First-principles data

At the a learned potential, harmonic, on a structure that the potential relaxed and DFT didn't level, Sr6Tl2Ga9Al6Ge31 in R3 (element: Sr) shows a lowest optical phonon at Γ (negative if imaginary) by a learned potential of 16 cm⁻¹, a highest phonon at Γ without the LO shift by a learned potential of 345 cm⁻¹, a lowest phonon among the waves that double the cell (negative if imaginary) by a learned potential of 14 cm⁻¹, a most imaginary phonon (negative, or 0 if there is none) by a learned potential of 0 cm⁻¹, a top of the phonon spectrum by a learned potential of 345 cm⁻¹ and a mean phonon frequency by a learned potential of 159 cm⁻¹.
At the a learned potential, harmonic, on a structure that the potential relaxed and DFT didn't level, Ti2Be2C3 in R-3m shows a lowest optical phonon at Γ (negative if imaginary) by a learned potential of 142 cm⁻¹, a highest phonon at Γ without the LO shift by a learned potential of 816 cm⁻¹, a lowest phonon among the waves that double the cell (negative if imaginary) by a learned potential of 75 cm⁻¹, a most imaginary phonon (negative, or 0 if there is none) by a learned potential of 0 cm⁻¹, a top of the phonon spectrum by a learned potential of 896 cm⁻¹ and a mean phonon frequency by a learned potential of 526 cm⁻¹.
According to a learned potential, harmonic, on a structure that the potential relaxed and DFT didn't, Na3AlF6 (trisodium hexafluoroaluminate) in R3 has a lowest optical phonon at Γ (negative if imaginary) by a learned potential of 107 cm⁻¹, a highest phonon at Γ without the LO shift by a learned potential of 591 cm⁻¹, a lowest phonon among the waves that double the cell (negative if imaginary) by a learned potential of 70 cm⁻¹, a most imaginary phonon (negative, or 0 if there is none) by a learned potential of 0 cm⁻¹, a top of the phonon spectrum by a learned potential of 682 cm⁻¹ and a mean phonon frequency by a learned potential of 294 cm⁻¹. When Na3AlF6 (P21/c) is measured, the highest zone-centre phonon is 608 cm⁻¹ (powder, 295 K, ATR infrared).
According to a learned potential, harmonic, on a structure that the potential relaxed and DFT didn't, NaMnVO4 in R-3 has a lowest optical phonon at Γ (negative if imaginary) by a learned potential of 87 cm⁻¹, a highest phonon at Γ without the LO shift by a learned potential of 982 cm⁻¹, a lowest phonon among the waves that double the cell (negative if imaginary) by a learned potential of 33 cm⁻¹, a most imaginary phonon (negative, or 0 if there is none) by a learned potential of 0 cm⁻¹, a top of the phonon spectrum by a learned potential of 985 cm⁻¹ and a mean phonon frequency by a learned potential of 345 cm⁻¹.